Simulation summary

According to HSE12, SnGe2 (P-3m1) (+1% biaxial strain in the (0001) plane) has a DOS near E_F (about ±0.2 eV) of 0.025 states/eV per atom, a strain-induced change in total energy of 2.379 meV per atom and a mean in-plane stress σ_∥ (positive = tensile) of 1.376 GPa.

According to PET-OMat-S (machine-learned potential), AuIr5 (P4/mmm) has a Voigt–Reuss–Hill shear modulus of 127.7 GPa, an E_VRH of 331.5 GPa, a C11 of 506.1 GPa, a C12 of 155.7 GPa, a C13 of 194.9 GPa and a C33 of 374.3 GPa.

At the GGA-PBEsol level, BaAs2P (C2/m) shows a formation energy from the elements of -0.65 eV per atom.

According to GGA-PBEsol, Zn2MgSrGe2 (P-3m1) (-0.8% isotropic strain within the (0001) plane) has a lowest optical phonon frequency at Γ (imaginary shown as negative) of 41.26 1/cm.

At the vdW-DF3-opt1 level, GeSb2S2Te2 (R3m) (remark: without LO-TO splitting) shows a highest optical phonon frequency at Γ of 240 1/cm.

According to GGA-PBEsol, ordered Cd0.8Zn0.2Se0.4Te0.6 (R3m) (remark: doubtful: the gap is so narrow that the bands may be inverted) has a CBM effective mass of 0.04 mₑ.

According to r²SCAN, LaNiO2 (P4/mmm) has a DOS near E_F (about ±0.2 eV) of 0.125 states/eV per atom, a spin polarisation in the vicinity of the Fermi level of 59.88 % and a max. atomic spin moment m_s of 0.924 Bohr magnetons.

At the r²SCAN level, ZnSr3N (Pm-3m) shows a ρ of 3.962 g/cm³, an average distance from each atom to its closest neighbor of 2.834 Å, an a of 5.235 Å and an average nearest-neighbor distance at the 2-coordinate Sr site of 2.617 Å.

At the r²SCAN level, ZnHgCdTe3 (Cm) shows a formation energy from the elements of -0.44 eV per atom.

At the r²SCAN level, η-AuSn4 (Ccce) (-1.5% uniaxial strain along [100]) shows a d_max from Au to its first coordination shell of 2.903 Å and a ⟨ε_⊥⟩ of 0.491 %.

According to GGA-PBEsol, Al3InSnO8 (Cm) has a bulk modulus B_0 of 154 GPa.

At the r²SCAN level, ZnCaCs2As2 (P-4m2) shows a volume per atom of 32.4 Å³ per atom.

At the SevenNet-l3i5 (machine-learned potential) level, TiNb2CN2 (Cm) shows a Voigt–Reuss–Hill shear modulus of 119.8 GPa, an E_VRH of 311.8 GPa, a VRH Poisson's ratio of 0.301, a longitudinal sound speed in the polycrystalline material of 7.854 km/s, an aggregate shear-wave velocity V_S of 4.191 km/s and a Debye temperature from elastic constants of 624.8 K.

According to HSE06+D3(BJ), BiSbAlS4Br (Cm) (remark: without LO-TO splitting) has a highest optical phonon frequency at Γ of 378 1/cm.

At the N12-SX level, ordered GaP0.75As0.25 (P3m1) shows a computed band-gap energy of 1.95 eV. When GaP0.75As0.25 (alloy, F-43m) is measured, the band gap is 2.12 eV (300 K, indirect, single-crystal epitaxial film, optical measurement).

According to DFT-LDA, WV4 (R-3m) (at 12 GPa) has a volume per atom of 12.5 Å³ per atom.

According to DFT-LDA, TaScB2 (Amm2) has a DOS near E_F (about ±0.2 eV) of 0.525 states/eV per atom and a mean Fermi speed of 3.691 10⁵ m/s.

According to MACE-MPA-0 (machine-learned potential), beta-germanium(IV) nitride (P63/m) (at 15 GPa) has a volume per atom of 11.8 Å³ per atom.

At the GGA-PBEsol level, ZnCdSe2 (P4/mmm) shows a DOS near E_F (about ±0.2 eV) of 0.320 states/eV per atom and a mean Fermi speed of 4.150 10⁵ m/s.

According to rSCAN, magnesium gallium selenide (MgGa2Se4) (P-42m) (same cell size and shape as MgAl2Se4) has a computed minimum vertical band gap of 1.764 eV. Experimentally, unstrained MgGa2Se4 (defect chalcopyrite-like, tetragonal, I-4) has a band gap of 2.96 eV (powder, 300 K, UV-Vis-NIR diffuse reflectance).

According to SevenNet-l3i5 (machine-learned potential), Al2ZnMgSr (Imm2) has a Voigt–Reuss–Hill shear modulus of 19.48 GPa, an E_VRH of 50.79 GPa, a VRH Poisson's ratio of 0.304, a longitudinal sound speed in the polycrystalline material of 4.543 km/s, an aggregate shear-wave velocity V_S of 2.412 km/s and a Debye temperature from elastic constants of 282.4 K.

At the LDA (VWN) level, magnesium metagermanate ilmenite (-2% uniaxial strain parallel to [0001]) shows a computed minimum vertical band gap of 4.105 eV. Experiment gives unstrained MgGeO3 (Pbca) an optical gap of 5.68 eV (polycrystal, 295 K, diffuse reflectance).

At the mBJ level, MgNiO2 (Pmmm) (-3% uniaxial strain along [001]) shows a computed band-gap energy of 4.55 eV.

At the PBEsol+D3 level, ordered Mg1.5Zn0.5SnO4 (R-3m) shows a computed band-gap energy of 1.30 eV.

At the r²SCAN level, chromium ditelluride (CrTe2) (Pa-3) (remark: doubtful) shows a lowest optical phonon frequency at Γ (imaginary shown as negative) of 35.33 1/cm.

At the DFT-LDA level, LuAlBr5Cl (P1) (remark: doubtful: it includes the strain energy of another functional's geometry) shows an energy relative to the composition-weighted average of LuAlCl6 and LuAlBr6 in their C2 forms of 0.543 meV per atom.

At the r²SCAN level, GaAl2PAs2 (Imm2) shows a volume per atom of 22.0 Å³ per atom.

According to GGA-PBEsol, AuPdCuMg (Pmmm) has a bulk modulus B_0 of 139 GPa.

According to rMS-RPBEl, Ga2InNAs2 (Imm2) has a computed band-gap energy of 0.00 eV.

According to GGA-PBEsol, tantalum metal (Ta) (Im-3m) (+4.5% shear deformation between [110] and [001]) has a total EPC strength λ of 1.036 and a conduction-electron mean free path at 300 K of 3.395 nm. Measurements on unstrained Ta (Im-3m) find an electron–phonon coupling constant of 0.78 (inversion of superconducting tunnelling spectra).

According to RPA@r²SCAN, MoW2Ta3 (P4/mmm) has a formation energy from the elements of -0.12 eV per atom.

According to optPBE-vdW, AlP3 (R-3m) has a bulk modulus B_0 of 66 GPa.